Calculated properties

At the GW (G0W0 from PBE) level, wurtzite ZnSe (space group P6₃mc, hexagonal) (+2% (0001) biaxial strain) shows a calculated minimum vertical band gap of 1.996 eV. Experiment gives unstrained ZnSe (wurtzite, P63mc) a band gap of 2.8 eV (0 K, direct).

At the PBE level, PbPdO₂ (space group Imma, orthorhombic) (+1.5% uniaxial deformation along [001]) shows an E(ε) − E(0) of 0.360 meV atom⁻¹ and a tension-positive uniaxial stress of 0.579 GPa.

According to WC, SnSiO4 (space group I-4) has a cell volume per atom of 17.9 Å³/atom.

According to HSE06@PBE, ZnCl₂ (space group Pnnm, orthorhombic) has a calculated E_gap of 4.69 eV.

According to MACE-MPA-0+D3(BJ) (machine-learned potential), VBrCl (space group Cm, monoclinic) (-0.5% uniaxial deformation along [100]) (remark: doubtful) has a cell volume per atom of 23.0 Å³/atom.

At the PBE level, Li2MnNb3O8 (space group R3m) (remark: doubtful: the gap is so narrow that the bands may be crossed or inverted) shows a calculated E_gap of 0.13 eV.

At the PBEsol level, ordered Mg₀.₅Zn₀.₅O (space group R-3m, rhombohedral) (-1.5% (0001) biaxial strain) shows an E(ε) − E(0) of 4.889 meV atom⁻¹ and a mean in-plane stress σ∥ (positive = tensile) of -5.499 GPa.

At the PW91 level, Pt₃Fe (space group P4/mmm, tetragonal) shows a magnetic moment per atom of 0.00 Bohr magnetons per atom. Experimentally, Pt3Fe (disordered, Fm-3m) has a saturation moment per atom of 1 μB (disordered by plastic deformation, 24.9 at.% Fe).

At the LDA level, Zn5S4Te (space group I-4m2) shows an E_form of -0.80 eV per atom.

According to LAK, Fe₂Ni₃Ag₃ (space group P4mm, tetragonal) (remark: doubtful) has an electron spin polarization in an energy window around EF of -72.26 %.

At the PBE level, HfGeO₄ (space group Pmn2₁, orthorhombic) (+1.6% (001) biaxial strain) shows a calculated minimum vertical band gap of 4.026 eV.

At the PBEsol level, Pd₂AgRu (space group Fm-3m, cubic) shows a DOS within ~0.2 eV of EF of 1.050 states/eV per atom, an average Fermi velocity of 2.250 10⁵ m/s, an electron spin polarization in an energy window around EF of -35.24 % and a maximum spin magnetic moment on a single atom of 1.821 μ_B.

According to PBE, hcp Pd has a DOS within ~0.2 eV of EF of 2.459 states/eV per atom, an average Fermi velocity of 2.321 10⁵ m/s, a Hill-averaged shear modulus GH of 37.14 GPa, a VRH-averaged elastic modulus E of 103.6 GPa, a C11 of 224.8 GPa and a C12 of 158.2 GPa. Experimentally, Pd (Fm-3m) has a shear modulus of 43 GPa (polycrystal) and a Young's modulus of 121 GPa.

At the PBE level, body-centered cubic Mo shows a bulk modulus K of 265 GPa. Experiment gives it a bulk modulus of 266 GPa (isothermal, piston-cylinder compression).

At the SevenNet-0 (machine-learned potential) level, Li₂NiIn (space group F-43m, cubic) (-2.4% (111) biaxial strain) shows a cell volume per atom of 14.9 Å³/atom.

According to PBEsol, 2H delafossite CuInO₂ (remark: doubtful) has a shortest Cu nearest-neighbour distance of 1.837 Å and a maximum first-shell bond length around copper of 1.837 Å.

According to LDA, bcc Fe has a cell volume per atom of 10.4 Å³/atom. In the lab, Fe (Im-3m) shows a volume of 11.84 Å³/atom (diffraction).

According to r2SCAN, Al2PBi (space group R-3m) has a cell volume per atom of 20.7 Å³/atom.

At the MACE-MPA-0 (machine-learned potential) level, YBa2NbO6 (space group P4/mmm) shows a cell volume per atom of 15.9 Å³/atom. Experimentally, YBa2NbO6 (Fm-3m) has a volume of 14.99 Å³/atom (diffraction).

At the PBEsol level, Hf₃GeSi₂N₈ (space group Pm, monoclinic) shows a calculated minimum vertical band gap of 2.035 eV.

According to TPSS, D03 Fe₃Ga (space group Fm-3m, cubic) has a cell volume per atom of 11.6 Å³/atom. When Fe3Ga (Pm-3m) is measured, the volume is 12.45 Å³/atom (diffraction).

According to SevenNet-l3i5 (machine-learned potential), MnCoNiSi (space group F-43m) has a lowest q = 0 optical phonon frequency ν_opt (minus sign if imaginary) of 149.1 1/cm.

At the PBEsol level, Rh₂Ni (space group P-3m1, trigonal) shows a magnetic moment per atom of 0.18 Bohr magnetons per atom.

At the EAM (force field) level, Fe₂Co₃Ag₃ (space group P4mm, tetragonal) (+0.75% uniaxial deformation along [001]) shows a cell volume per atom of 13.7 Å³/atom.

At the PBE+D4 level, BiSbSe₃ (space group R3m, rhombohedral) shows an E_form of -0.31 eV per atom.

According to PBE+D3(BJ), As₄P₃Cl₃ (space group Pc, monoclinic) (+1.5% (001) biaxial strain) has a cell volume per atom of 24.3 Å³/atom.

According to SevenNet-0 (machine-learned potential), SrLa₂SnO₆ (space group P2₁/c, monoclinic) has a bulk modulus K of 83 GPa.

At the WC level, K₂BaGeO₄ (space group I-4, tetragonal) (at a pressure of 6 GPa) shows a hole conductivity effective mass (directional harmonic mean) of 1.984 m₀.

At the PBE level, CoRu₃Si₄ (space group Pm, monoclinic) shows a volumetric mass density of 7.447 g cm⁻³, a mean nearest-neighbor separation of 2.398 Å, a unit-cell edge length a of 5.686 Å, a cell length b of 2.959 Å, a length of lattice vector c of 6.288 Å and a β (conventional cell) of 90.04 °.

According to PBEsol, AgIn (space group P3m1, trigonal) (+2.4% (0001) biaxial strain) has an E(ε) − E(0) of 5.190 meV atom⁻¹ and a mean in-plane stress σ∥ (positive = tensile) of 1.653 GPa.

According to HSE06, ordered MoS₀.₅Te₁.₅ (space group Imm2, orthorhombic) has a calculated E_gap of 0.98 eV.

At the GW (G0W0 from PBE) level, monoclinic InNbO₄ shows a calculated minimum vertical band gap of 4.890 eV.